First-principles data

compound	space group	method	remark	average volume per atom [Å³/atom]	expt.
Ag2O2Pd	Immm	r²SCAN0	-	13.6	volume 13.56 Å³/atom (diffraction)
hexagonal CrH	-	r2SCAN	-	7.8	-
BaMn2Sb2	I4/mmm	LDA	-	23.9	-
D022 Pd3Ta	I4/mmm	revPBE+D3	-	14.8	volume 15.01 Å³/atom (diffraction)
γ-CuI	-	PET-OMATPES (a learned potential that was trained on r²SCAN), at its own relaxed structure and not DFT's	-	27.2	volume 27.74 Å³/atom (diffraction)
LaVI5O16	P21/c	r2SCAN	-	15.5	volume 15.52 Å³/atom (293 K, diffraction)
Ba3Ho2P4S16	Pbcn	r²SCAN+D3	-	24.5	volume 24.58 Å³/atom (293 K, diffraction)
F4OW	P-1	B3LYP	it relaxed far from the starting structure	29.4	F4OW (C2/m): volume 14.86 Å³/atom (diffraction)
NaCl-type AsTm	-	HSE06	-	23.4	volume 23.28 Å³/atom (diffraction)
CSnZr2 MAX phase	-	RPBE	-	18.5	-
mullite-type BiMn2O5	-	r2SCAN	-	11.6	volume 11.59 Å³/atom (diffraction)
Fe2GeO4	Fd-3m	revPBE	-	11.0	volume 10.63 Å³/atom (diffraction)
chalcopyrite InLiTe2	-	HSE06+D3	-	30.8	-
L21 Co2SiTi	-	PET-OMat (a learned potential that was trained on PBE), at its own relaxed structure and not DFT's	-	11.8	-
tetragonal SrC2	I4/mmm	rev-vdW-DF2	-	18.8	volume 19.09 Å³/atom (diffraction)
GdIn3	Pm-3m	r2SCAN	-	24.8	-